thallium bismuth sulfide (R-3m) was studied in r2SCAN+rVV10, where its shear modulus equals 25 GPa and its elastic modulus (E) equals 64 GPa.
Within r²SCAN, C15 TiFe2 is found to have a ρ of 6.67 g/cm^3, an E_compound − E_competing phases of -70 meV atom⁻¹, a cohesive energy E_c of 4.89 eV per atom and a N(E_F) of 0.70 per eV per atom.
CaCeN2 (I41/amd) was studied in r²SCAN, where its ρ equals 5.53 g/cm^3, its E_compound − E_competing phases equals -143 meV atom⁻¹ and its cohesive energy E_c equals 5.43 eV per atom.
Cs2TlCuSnTe4 (P212121) was studied in HSE06, where its calculated energy gap equals 1.5 eV.
ordered MoTe1.25Se0.75 (Pm) was studied in r2SCAN+rVV10, where its ρ equals 7.25 g/cm^3, its E_compound − E_competing phases equals 85 meV atom⁻¹, its cohesive energy E_c equals 4.11 eV per atom and its N(E_F) equals 0.16 per eV per atom.
Within r²SCAN, In7GaSe8 (P63mc) is found to have an E_form of -0.7 eV per atom.
A (01-15)-oriented surface of Sc5As3Te2 (R-3m) was studied in r²SCAN, where its surface formation energy equals 0.9 J/m2.
Within G₀W₀@r2SCAN, Ca4Al5O10(AsO4) (Cm) (gap: G0W0) is found to have a calculated smallest direct gap from G₀W₀, neglecting the electron–hole interaction of 6.90 eV.
Zn4Sn2SeS3Cl8 (P2/c) was studied in r²SCAN, where its ρ equals 3.36 g/cm^3, its E_compound − E_competing phases equals 32 meV atom⁻¹ and its cohesive energy E_c equals 2.95 eV per atom.
Within G₀W₀@r2SCAN, Sc3Se2S2 (C2/m) (start: r²SCAN) is found to have an excited-electron lifetime at 2 eV from one-shot GW of 1.6 fs, an electron λ_inel (2 eV, G₀W₀) of 0.2 nm, a quasihole lifetime at 2 eV from one-shot GW of 26.4 fs, a hot-hole inelastic mean free path λ_h at 2 eV from one-shot GW of 8.3 nm and an electron λ_inel (5 eV, G₀W₀) of 0.9 nm.
RuBO3 (R-3c) (temperature: 300) was studied in Boltzmann equation in the hybrid HSE06, where its mean relative phonon linewidth at room temperature (BTE, HSE06) equals 0.52 % and its coherence fraction κ_C/κ_L at room temperature (HSE06, BTE) equals 0.42 %.
Within GGA-PBEsol, CuNb3O8 (P-1) is found to have an E_form of -2.4 eV per atom.
Tl3Ta4O12 (R-3m) was studied in r²SCAN, where its ρ equals 8.54 g/cm^3, its E_compound − E_competing phases equals 80 meV atom⁻¹, its cohesive energy E_c equals 6.27 eV per atom and its N(E_F) equals 0.40 per eV per atom.
NH4PbF3 (R3c) was studied in HSE06, where its calculated E_g (direct) equals 5.74 eV.
Within r²SCAN, a (2-1-13)-oriented surface of BaSr3In6Ga2Ge15 (R3) (remark: perhaps lowered by a distortion) is found to have a surface formation energy of 0.7 J/m2.
In the lab, HfGeTe4 (Cmc21) shows a band gap of 0.6 eV (UV-vis-NIR absorption). Within HSE06, HfGeTe4 (Pm) is found to have a calculated energy gap of 0.9 eV.
Within r2SCAN+rVV10, InSb10Te (P3m1) is found to have a shear modulus of 22 GPa and an elastic modulus (E) of 55 GPa.
Ni2Ir2Pt (I4/mmm) was studied in r²SCAN, where its calculated energy gap equals 0.0 eV.
Within HSE06, ZrCuSiAs-type LaZnAsO is found to have a net magnetic moment μ of 0.0 μB/atom.
Within r2SCAN+rVV10, a (11-20)-oriented surface of lanthanum nitride (R3m) is found to have an ionization potential of 2.7 eV.
Within r²SCAN, a (0001)-oriented surface of LiCa2Pd3 (R-3m) is found to have a surface formation energy of 1.0 J/m2.
Within r2SCAN+rVV10, Sc3S4 (C2/m) is found to have an E_form of -2.2 eV per atom.
Within r²SCAN, a (311)-oriented surface of Cr3Al2Ge4 (Pmmn) is found to have a work function of 4.3 eV.
ZnInGaAsPS (Cm) was studied in r²SCAN, where its net magnetic moment μ equals 0.0 μB/atom.